Simulation summary

When CdZnSiS4 (Imma, No. 74) is calculated with GGA-PBE, the density is 3.981 g/cm³, the mean distance to the nearest neighbour is 2.379 Å, the lattice constant a is 7.236 Å, the lattice constant b is 7.294 Å, the lattice constant c is 10.56 Å and the mean distance from Si to its 6 nearest neighbours is 2.374 Å.
When tavorite-type FeSO4F (C2/c, No. 15) is calculated with GGA-PBEsol (remark: not the ground state), the density is 3.363 g/cm³, the mean distance to the nearest neighbour is 1.615 Å, the lattice constant a is 7.355 Å, the lattice constant c is 7.371 Å, the β of the conventional cell is 119.6 ° and the mean distance from S to its 4 nearest neighbours is 1.483 Å. When it is measured, a = 7.365, b = 7.09, c = 7.368 Å (2 K, neutron powder diffraction, on the paper's own axes).
When Sc4CN3 (Pm-3m, No. 221) is calculated with GGA-PBEsol, the density is 4.225 g/cm³, the mean distance to the nearest neighbour is 2.256 Å, the lattice constant a is 4.513 Å, the mean distance from N to its 6 nearest neighbours is 2.256 Å and the mean distance from C to its 6 nearest neighbours is 2.256 Å.
We ran PBE+D3(BJ) on Nb5W3Se8S8 (P1, No. 1) and found that its density is 6.736 g/cm³, its mean distance to the nearest neighbour is 2.464 Å, its lattice constant a is 6.613 Å, its lattice constant b is 6.614 Å, its lattice constant c is 12.71 Å and its mean distance from W to its 6 nearest neighbours is 2.483 Å.
We ran r²SCAN on InGaPAs (Pmc21) and found that its density is 4.993 g/cm³, its mean distance to the nearest neighbour is 2.435 Å, its lattice constant a is 4.077 Å, its lattice constant b is 7.077 Å, its lattice constant c is 6.696 Å and its mean distance from As to its 4 nearest neighbours is 2.554 Å.
We ran LDA on GdGaO3 (gadolinium orthogallate) (R3c, No. 161) and found that its density is 8.406 g/cm³, its mean distance to the nearest neighbour is 1.996 Å, its lattice constant a is 5.405 Å, its lattice constant c is 12.88 Å, its mean distance from Ga to its 6 nearest neighbours is 1.953 Å and its mean distance from Gd to its 6 nearest neighbours is 2.382 Å.
We ran GGA-PBEsol on SrCaZnN2 (Cmcm) and found that its density is 4.258 g/cm³, its mean distance to the nearest neighbour is 2.069 Å, its lattice constant a is 5.251 Å, its lattice constant b is 12.59 Å, its lattice constant c is 5.219 Å and its mean distance from Ca to its 5 nearest neighbours is 2.570 Å.
We ran GGA-PBEsol on Pb4Zr2TiSnO12 (I4mm) and found that its density is 8.288 g/cm³, its mean distance to the nearest neighbour is 2.088 Å, its lattice constant a is 5.732 Å, its lattice constant c is 16.70 Å, its mean distance from Ti to its nearest neighbour is 1.792 Å and its mean distance from Sn to its nearest neighbour is 1.968 Å.